Computed values

Calculations on monoclinic ScAlO3 in C2/m with GGA-PBEsol yield a closest atom–atom distance of 1.766 Å.
With PBE+D3(BJ), we obtain for PbZnTe2 in P63mc a conduction-band effective mass of 0.27 mₑ.
Calculations on tetragonal ThBiSe in P4/nmm with r²SCAN+rVV10 (remark: doubtful: it includes the strain energy of another functional's geometry) yield a formation energy from the elements of -1.29 eV atom⁻¹.
With r2SCAN meta-GGA, we obtain for a chlorine-for-sulfur substitution (next to 3 Cd and 1 Hg) in trigonal Cd2HgS2Te in P3m1 (1 in 8) a lattice parameter a of 4.362 Å, a cell length c of 10.78 Å, a mean dopant-site bond length (CN = 4) of 2.961 Å and a relative change in volume per atom of 3.270 %.
With MACE-MPA-0 (machine-learned potential), we obtain for the (110) surface of TaNi2 in I4/mmm (9.0 Å film) a surface energy γ of 1.98 J m-2.
With GGA-PBEsol, we obtain for a (110) slab of L10 FePd (9.4 Å film) an E_vac − E_F of 4.67 eV.
Calculations on tetragonal Cd4S2TeSe in I-42m with GGA-PBEsol yield a formation energy from the elements of -0.52 eV atom⁻¹.
Calculations on hexagonal ordered AlTe0.5Se0.5 in P-6m2 with GW (G0W0@PBE) yield a calculated energy band gap of 1.57 eV.
With PBE+D3(BJ), we obtain for monoclinic MoReSe4 in Cm a volume of 19.5 Å³/atom.
Calculations on the (110) surface of Au5Ag in C2/m (8.2 Å film) with GGA-PBEsol yield a density of states within about 0.2 eV of the Fermi energy of 0.307 states/eV per atom.
Calculations on the (11-20) surface of Ga3AsSb2 in P3m1 (8.5 Å film) with GGA-PBE yield an E_vac − E_CBM of 3.75 eV.
Calculations on cubic TiGa3 in Pm-3m with r2SCAN meta-GGA yield a lattice parameter a of 3.951 Å, a calculated density of 6.923 g cm⁻³, a mean NN distance of 2.793 Å and a closest atom–atom distance of 2.793 Å.
Calculations on a neutral lead self-interstitial in rhombohedral PbCdTe2 in R-3m (28-atom cell) with GGA-PBE yield a greatest distance moved by any host atom of 2.787 Å.
Calculations on tetragonal In2AsN in P4/mmm with vdW-DF-C09 (remark: doubtful: it includes the strain energy of another functional's geometry) yield an alloy formation enthalpy from the Fm-3m parent compounds InN and InAs of 424.6 meV per atom.
With GGA-PBEsol, we obtain for a (100) slab of orthorhombic CsTlP2S6 in Imm2 (10.6 Å film) a mean NN distance of 2.284 Å, a film thickness t from the outermost nuclear positions of 10.24 Å and a closest atom–atom distance of 1.967 Å.
Calculations on Hg5SSe2Te2 in R3m with PET-MAD-S 1.6 (machine-learned potential) (remark: without LO-TO splitting) yield an ω_max(Γ) of 246 cm⁻¹.
With r2SCAN meta-GGA, we obtain for WAu3 in Fm-3m (remark: doubtful: the cell and its end members may not have kept one structure) an enthalpy of mixing ΔH_mix with respect to pure Im-3m gold and Im-3m tungsten of 579.7 meV per atom.
Calculations on rock-salt PbTe in Fm-3m with GGA-PBEsol yield a formation energy from the elements of -0.49 eV atom⁻¹. In the lab, it shows a formation enthalpy of -70.6 kJ/mol (at 298 K).
Calculations on a (10-10) slab of hexagonal ordered HgS0.5Se0.5 in P6_3mc (7.5 Å film) with HSE06 hybrid DFT yield a calculated energy band gap of 1.11 eV.
With DFT-LDA, we obtain for a selenium-for-phosphorus substitution in cubic BaPtP in P2_13 (1 in 16) a substitution energy E_sub of 0.18 eV.
With r2SCAN meta-GGA, we obtain for a nitrogen-for-carbon substitution in Nb2CP MAX phase (1 in 8) a lattice parameter a of 3.303 Å, a cell length c of 11.53 Å, a mean dopant-site bond length (CN = 6) of 2.226 Å and a relative change in volume per atom of -0.199 %.
Calculations on an ultrathin sheet of Mo3SeS5 with GFN1-xTB (tight binding) (remark: doubtful: the cell and its end members may not have kept one structure) yield a ΔE_mix vs. isostructural 2D MoS2 and 2D MoSe2 of -5.044 meV per atom.
Calculations on a neutral Mo interstitial in MoSSe in P3m1 (36-atom cell, from the pure elements) with DFT-LDA (remark: doubtful: it includes the strain energy of another functional's geometry) yield a formation enthalpy of 2.91 eV.
With spline MEAM (force field), we obtain for a (110) slab of bcc Mo (15.4 Å film) a surface energy γ of 2.62 J m-2. In experiments on Mo (bcc, Im-3m), the mean surface energy is 2.2 J/m².